Simulation summary

formula  symmetry  case  functional  calculated band gap [eV]  measured
In3NP2  Imm2  -  HSEsol  0.17  -
Ga2AlB3N2P4  Cm  -  r2SCANh  1.00  -
GaGe3C3N  Pm  on the lattice of GaSi3C3N  HSE  3.13  -
Zr4CuPd3Al4  P2/m  -  optB88-vdW  0.00  -
Rb2YScSe2S2  P2/m  -  SCAN  2.16  -
R-phase BFO  -  -3% biaxial strain in (0001), no Poisson relaxation  HSE  3.52  -
HfTaGaC  P-3m1  -1% (11-20) biaxial strain  GGA-PBEsol  0.00  -
AlBN2  R3m  +0.75% uniaxial strain along [0001]  AM05  2.81  -
AgTlSe  Pnma  -2.4% biaxial strain in the (010) plane  HSE  0.97  -
ilmenite SnTiO3  -  -  GLLB-SC  2.24  band gap 1.82 eV (powder, diffuse reflectance)
tetragonal silicon(IV) sulfide  -  -  QSGW  5.04  -
Hg3ZnS3Se  Pm  -  CAM-B3LYP+SOC  3.10  -
trigonal elemental selenium  P3121  -  HSE06+D3(BJ)  1.53  band gap 1.79 eV (hexagonal (grey, metallic), 300 K)
1T-hafnium(IV) selenide  -  -  r2SCAN+rVV10  0.81  band gap 1.0 eV (295 K, scanning tunnelling spectroscopy)
In4PSb3  R3m  -4.5% biaxial strain in (0001), no Poisson relaxation  HSE  0.00  -
Si6C3SnGe2  Fmm2  -  r²SCAN  0.00  -